Calculated properties

Task: estimate the DFT-PBEsol result for VCrTi2Ta2C6 (C2) (remark: doubtful: it relaxed to a cell whose proportions differ from the given one's by over 8%).
Answer: net moment 0.07 μB per atom

Task: estimate the SevenNet-0 (machine-learned potential) result for thortveitite-type Sc2Ge2O7.
Answer: volume 12.9 Å³ per atom

Q: What does HSE12s give for TlNO3 (R3m) (keeping the KNO3 lattice)?
A: The calculated smallest direct gap is 4.707 eV.

Q: What does r²SCAN+D3(BJ) give for ZrSn2S5Se (P3m1)?
A: The volume is 23.3 Å³ per atom.

Task: estimate the DFT-PBEsol result for VNb2TaC4 (Pmm2).
Answer: bulk modulus 322 GPa

Q: What does DFT-r2SCAN give for TiAgZnAl (Pmmm)?
A: The density is 6.534 g/cm³, the mean distance to the nearest neighbour is 2.763 Å, the lattice constant a is 3.753 Å, the lattice constant b is 4.057 Å, the lattice constant c is 4.141 Å and the mean distance from the Ag site to its 12 nearest neighbours is 2.819 Å.

Q: What does MACE-MPA-0 (machine-learned potential) give for Ba4YLu3O10 (C2)?
A: The bulk modulus is 91 GPa.

Task: estimate the HLE16 result for CuAgSe4O10 (P-1).
Answer: largest spin moment on one atom 0.007 μB

Q: What does DFT-PBEsol give for InGaN2 (P3m1) (uniaxial [0001] strain of -2%)?
A: The volume is 13.2 Å³ per atom.

Task: estimate the MS-PBEl result for YSeO3F (P21/m) (+1.5% [100] uniaxial strain, lateral dimensions fixed).
Answer: calculated smallest direct gap 4.619 eV

Task: estimate the DFT-PBEsol result for SrLa2TiO6 (R-3).
Answer: static permittivity 40.7

Task: estimate the DFT-PBEsol result for hexagonal LiO (P63/mmc) (+1.5% shear strain between [0001] and [11-20]).
Answer: calculated smallest direct gap 2.213 eV
Experiment gives unstrained LiO (P63/mmc) an optical gap of 3.0 eV (powder, 295 K, UV/Vis diffuse reflectance).

Task: estimate the DFT-PBEsol result for hexagonal-diamond Ge (P63/mmc).
Answer: elastic constant C44 38.64 GPa, Poisson's ratio (Hill average) 0.219, longitudinal speed of sound in a polycrystal 4.970 km/s, transverse speed of sound in a polycrystal 2.982 km/s and elastic Debye temperature 346.4 K
In the lab, Ge (Fd-3m) shows a longitudinal speed of sound of 5.41 km/s. In the lab, Ge (cubic, Fd-3m) shows a transverse speed of sound of 3.2 km/s. In the lab, Ge (diamond, Fd-3m) shows a Poisson's ratio of 0.27 (300 K) and a Debye temperature of 370 K.

Q: What does DFT-PBEsol give for Ag5AlF8 (C2/m)?
A: The mean distance from the Al site to its 6 nearest neighbours is 1.823 Å.

Task: estimate the DFT-HSE06 result for Ag2NaTa3O9 (P-3m1).
Answer: calculated smallest direct gap 3.784 eV

Q: What does PBEsol0 give for KGeO6I (P312) (uniaxial [1-100] strain of +1.2%)?
A: The volume is 14.4 Å³ per atom.

Q: What does optPBE-vdW give for RbMg4PAs2 (P4/mmm)?
A: The elastic constant C13 is 9.84 GPa, the elastic constant C33 is 44.03 GPa, the elastic constant C44 is 8.11 GPa, the Poisson's ratio (Hill average) is 0.250, the longitudinal speed of sound in a polycrystal is 4.258 km/s and the transverse speed of sound in a polycrystal is 2.457 km/s.

Q: What does BEEF-vdW give for PbCdSn2Se4 (P2/m) (-0.8% (001) biaxial strain)?
A: The volume is 28.0 Å³ per atom.

Task: estimate the PET-OMAD-S (machine-learned potential) result for tetragonal CaCl2.
Answer: energy of formation -2.45 eV per atom
As measured, CaCl2 (hydrophilite, Pnnm) has a formation enthalpy of -795 kJ/mol (298 K).

Task: estimate the DFT-PBEsol result for Al4P2AsSb (R3m) (at 8 GPa).
Answer: lowest optical phonon at the zone centre (negative if imaginary) 34.62 cm⁻¹, mean lattice thermal conductivity at 300 K 7.918 W/(m K), lattice thermal conductivity across the c axis at 300 K 10.52 W/(m K) and mean lattice thermal conductivity at 300 K with a single isotope of each element 7.928 W/(m K)

Q: What does BEEF-vdW give for BaCF (C2/m) (-1.2% (001) biaxial strain)?
A: The energy relative to the unstrained cell is 1.649 meV/atom and the mean in-plane stress, positive in tension is -0.871 GPa.

Q: What does DFT-PBEsol give for LiSr2AgO4 (P4/mmm) (-3% uniaxial strain along [001])?
A: The energy relative to the unstrained cell is 6.640 meV/atom and the uniaxial stress, positive in tension is -5.008 GPa.

Task: estimate the DFT-r2SCAN result for PbLaO2F (P21/m) (remark: doubtful).
Answer: mean electron mass 0.89 electron masses

Task: estimate the DFT-r2SCAN result for CePdBi (P63/mmc).
Answer: volume 25.9 Å³ per atom